Computed values

AgMo3 [P4/mmm] / PET-OMat-S (machine-learned potential) / formation energy: 0.4 eV/atom
ZrC2 [P6/mmm] / r2SCAN / formation energy: 0.7 eV/atom
rutile plumbic oxide / LAK / formation energy: -1.0 eV/atom; vs measured: formation enthalpy = -277.4 kJ/mol (plattnerite, 298.15 K)
Cs2RbI3 [P-3m1] / PBE / formation energy: -1.6 eV/atom
TaAgCuAl [#99] / r2SCAN / formation energy: -0.1 eV/atom
MgHgO$_{2}$ [#115] / SCAN (remark: doubtful: it includes the strain energy of another functional's geometry) / formation energy: -1.6 eV/atom
LaZn5 [P6/mmm] / PBEsol+D3(BJ) / formation energy: -0.3 eV/atom; vs measured: formation enthalpy = -188 kJ/mol (give or take 0.039, at 298 K, by solution calorimetry in tin)
Li$_{3}$La [#221] / PBEsol / formation energy: 0.3 eV/atom
MoTaW$_{2}$ [#123] / PET-OMat-S (machine-learned potential) / formation energy: -0.1 eV/atom
TaTiC [#160] / r2SCAN / formation energy: -0.7 eV/atom
TaMoCAs [#156] / PBEsol / formation energy: -0.2 eV/atom
BaZnSbF [#129] / LDA / formation energy: -1.9 eV/atom
TiS$_{2}$ (titanium disulphide) [#141] / PBEsol / formation energy: -1.2 eV/atom; vs measured: TiS2 (A (low-temperature solid), P-3m1): formation enthalpy = -407.1 kJ/mol (298 K)
beta-cristobalite silicon(IV) oxide [#122] / PBEsol / formation energy: -2.8 eV/atom; vs measured: SiO2 (α quartz, P3121): formation enthalpy = -911 kJ/mol, or -3.15 eV/atom (298.15 K)
W$_{3}$Ru [#221] / PET-OMat-S (machine-learned potential) / formation energy: 0.3 eV/atom
TiTaNbAl$_{5}$ [#123] / r²SCAN+SOC / formation energy: -0.4 eV/atom
HfV2NbN4 [P-6m2] / vdW-DF-cx / formation energy: -1.4 eV/atom
KCuTe [#129] / PET-OMAD-S (machine-learned potential) / formation energy: -0.5 eV/atom
HfSiSe (hafnium silicon selenide) [#129] / r2SCAN / formation energy: -1.1 eV/atom
TaNbN$_{2}$ [#187] / LDA / formation energy: -1.6 eV/atom
AgZnP [#216] / r2SCAN / formation energy: 0.0 eV/atom
TiNb2N3 [P-6m2] / r2SCAN / formation energy: -1.4 eV/atom
GaBP$_{2}$ [#156] / WC / formation energy: -0.1 eV/atom
half-Heusler LiZnAs [F-43m] / optB88-vdW / formation energy: -0.5 eV/atom